{"compound": "ordered Zr0.5Hf0.25Ti0.25O2", "space_group": "#1", "system": "(100) in-plane biaxial strain of +0.5%", "method": "LDA", "calculated band-gap energy [eV]": 2.84}
{"compound": "ordered Sn0.25Ge0.25Si0.5O2", "space_group": "#6", "method": "B3LYP", "calculated band-gap energy [eV]": 4.13}
{"compound": "Ti2B", "space_group": "#227", "method": "LAK", "calculated band-gap energy [eV]": 0.00}
{"compound": "InMn3C", "space_group": "#221", "system": "in the Ti3InC lattice", "method": "MS2", "calculated band-gap energy [eV]": 0.00}
{"compound": "Zn2SSe", "space_group": "P-4m2", "method": "LDA", "calculated band-gap energy [eV]": 1.38}
{"compound": "ZrSSe", "space_group": "P3m1", "system": "-2.4% uniaxial strain along [11-20]", "method": "optB88-vdW", "calculated band-gap energy [eV]": 0.29, "observed": "unstrained ZrSSe (alloy, P-3m1): band gap 1.32 eV (optical absorption)"}
{"compound": "Ge5SiN8", "space_group": "Pm", "method": "r2SCAN", "calculated band-gap energy [eV]": 2.57}
{"compound": "ordered In0.5Ga0.5Se0.25S0.25Te0.5", "system": "atomically thin sheet", "method": "HSE06+D3(BJ)", "calculated band-gap energy [eV]": 2.31}
{"compound": "1T-HfSe2", "method": "GW (G0W0@PBE)", "calculated band-gap energy [eV]": 1.02, "observed": "band gap 1.1 eV"}
{"compound": "ordered Ge1.5Si1.5N4", "space_group": "#174", "system": "+3.6% biaxial (0001) strain at constant perpendicular cell length", "method": "PBE0@PBE", "calculated band-gap energy [eV]": 4.18}
{"compound": "GeSi5N8", "space_group": "Pm", "system": "+3% biaxial strain in the (001) plane", "method": "SCAN", "calculated band-gap energy [eV]": 4.09}
{"compound": "WSn2O5", "space_group": "#12", "method": "HSE06@PBE", "calculated band-gap energy [eV]": 3.00}
{"compound": "beta-Y2Si2O7", "system": "(001) in-plane biaxial strain of +3%", "method": "HSE06@PBE", "calculated band-gap energy [eV]": 6.27}
{"compound": "ordered In0.5Ga0.5Se", "space_group": "#187", "system": "in the InGaS2 lattice", "method": "r2SCAN", "calculated band-gap energy [eV]": 1.11}
{"compound": "ordered CdS0.5Se0.5", "space_group": "#160", "system": "R3m chemical order, 25% hetero-pairs", "method": "r²SCAN+rVV10", "calculated band-gap energy [eV]": 0.95}
{"compound": "SnZrS4", "system": "atomically thin sheet, in the ZrSnSe4 lattice", "method": "HSE06", "calculated band-gap energy [eV]": 1.28}